Computed values

When a (100) slab of argutite (germanium dioxide) (4.4 Å thick layer) is calculated with LAK, the calculated smallest valence-to-conduction band gap at the same k-point is 3.594 eV. When bulk GeO2 (rutile, P42/mnm) is measured, the band gap is 4.6 eV (single crystal, spectroscopic ellipsometry).
When a (001) slab of α-cristobalite silica (7.0 Å thick layer) is calculated with r2SCAN+D3(BJ), the calculated smallest valence-to-conduction band gap at the same k-point is 4.110 eV. Measurements on bulk SiO2 (P42/mnm) find an optical gap of 8.75 eV (single crystal, 290 K, optical absorption threshold).